Simulation summary

[GGA-PBEsol] Ag2MgHgF6 (R3, #146), keeping the Na2MgHgF6 lattice (remark: without LO-TO splitting): highest optical phonon frequency at Γ = 485 cm⁻¹
[r²SCAN] Hf3CB2 (I4/mmm, #139): theoretical density = 11.70 g/cm^3, avg. NN distance r_NN = 2.340 Å, a = 3.369 Å, unit-cell edge length c = 14.23 Å, mean bond length between the B site and its 6 nearest neighbours = 2.389 Å
[r²SCAN] KRb3Tl2I6 (C2, #5): one-third of the trace of the high-frequency dielectric tensor = 3.332, direction-averaged n(0) = 1.825
[GGA-PBEsol] Ti2ZnN MAX phase, -1.2% strain applied along the [1-100] axis (remark: without LO-TO splitting): highest optical phonon frequency at Γ = 646 cm⁻¹
[r²SCAN] Rb2YH5 (I4mm, #107) (remark: doubtful: it relaxed to a cell whose proportions differ from the given one's by over 8%): mean atomic volume = 29.0 Å^3/atom
[r²SCAN] Nb4Pt (Fmmm, #69), keeping the Nb4Ni lattice: avg. NN distance r_NN = 2.731 Å, mean bond length between the Pt site and its 12 nearest neighbours = 2.829 Å
[PET-OMAD-S (machine-learned potential)] BiGaO3 (Pcca), +1.5% biaxial strain in the (010) plane, other dimensions held: strain energy = 3.636 meV per atom, avg. in-plane stress (+ = tension) = 2.717 GPa
[HSEsol] Al2N (R-3m, #166): average DOS within approximately ±0.2 eV of the Fermi level = 0.144 states/eV per atom
[AM05] ZrO2 (C2/m, #12), keeping the TiO2 lattice: calculated bandgap = 3.94 eV [measured: unstrained ZrO2 (phase not stated): band gap 5.83 eV]
[GW (G0W0@PBE)] BiSBr (P21/m, #11), under biaxial strain of +1.6% in the (100) plane, other dimensions fixed: calculated smallest direct gap = 2.715 eV [measured: BiSBr (Pnma): smallest direct gap 2.03 eV (film, photothermal deflection spectroscopy)]
[r²SCAN+D3(BJ)] CaAg2SiS4 (I222, #23): m_h* (harmonic average over directions) = 0.388 m0
[r²SCAN] In2STe2 (I41md, #109): formation energy per atom = -0.48 eV per atom
[HSE03] Sn2GePb5 (Cmm2, #35): calculated bandgap = 0.00 eV
[HSE] InB3Sb4 (Cm, #8): formation energy per atom = 0.41 eV per atom
[HSE] Tl2HgSiSe4 (I-42m, #121), under biaxial strain of +3% in the (100) plane: calculated bandgap = 1.62 eV
[GGA-PBEsol] Y2N (R-3m, #166) (remark: without LO-TO splitting): highest optical phonon frequency at Γ = 389 cm⁻¹
[vdW-DF-cx] Ag2LiSb (P63/mmc, #194): formation energy per atom = -0.10 eV per atom
[r²SCAN] Mg2InN (P63/mmc, #194): calculated bandgap = 0.00 eV
[r²SCAN] ZrVBi (I4/mmm, #139), keeping the ZrVSb lattice: calculated bandgap = 0.00 eV
[r²SCAN+SOC] LaGa2Al4 (Cmmm, #65): average DOS within approximately ±0.2 eV of the Fermi level = 0.485 states/eV per atom
[GGA-PBEsol] zincblende BP, -3.6% strain applied along the [001] axis: strain energy = 14.75 meV per atom, uniaxial stress (+ tensile, − compressive) = -11.15 GPa
[optB86b-vdW] Mg2LuNbO6 (R3, #146) (remark: doubtful): electron effective mass = 2.22 m0
[PET-MAD-S 1.6 (machine-learned potential)] SnGeSi4 (P3m1, #156) (remark: without LO-TO splitting): highest optical phonon frequency at Γ = 497 cm⁻¹
[v2-sregTM] V4GaSi (P4/mmm, #123): average DOS within approximately ±0.2 eV of the Fermi level = 0.761 states/eV per atom
[r²SCAN] Ge2BiSbSe5 (Cm, #8), -0.5% strain applied along the [100] axis: a = 12.79 Å, length of lattice vector b = 5.751 Å, unit-cell edge length c = 9.067 Å, theoretical density = 5.845 g/cm^3, avg. NN distance r_NN = 2.612 Å, minimum first-shell coordination distance d_min of Se = 2.496 Å
[r²SCAN] BaTiAs2O8 (C2/m, #12): minimum optical phonon frequency ω_min at the Γ point (imaginary modes negative) = 52.33 cm⁻¹, one-third of the trace of the high-frequency dielectric tensor = 3.519, direction-averaged n(0) = 1.876
[LDA] Cs2BaMnBr6 (P-3m1, #164): net magnetic moment μ = 0.50 Bohr magnetons per atom
[GGA-PBEsol] Rb2InBiCl6 (R3, #146): mean atomic volume = 34.3 Å^3/atom
[HSE] GeBi2Te4 (R-3m, #166), -3.6% [1-100] uniaxial strain, lateral dimensions fixed: calculated bandgap = 0.74 eV [measured: unstrained GeBi2Te4 (R-3m): band gap 0.2 eV]
[r²SCAN] ScAl2CNO (R-3m, #166): a = 3.226 Å, unit-cell edge length c = 44.40 Å, theoretical density = 3.508 g/cm^3, avg. NN distance r_NN = 1.968 Å, minimum first-shell coordination distance d_min of O = 1.856 Å, longest O–neighbour distance in the first coordination sphere = 1.856 Å
[r²SCAN] RbCa2Cl5 (Immm, #71), strained +3.6% in shear between [010] and [100] (remark: without LO-TO splitting): highest optical phonon frequency at Γ = 256 cm⁻¹
[PBEsol+U] K2CrO2 (P-3m1): net magnetic moment μ = 0.60 Bohr magnetons per atom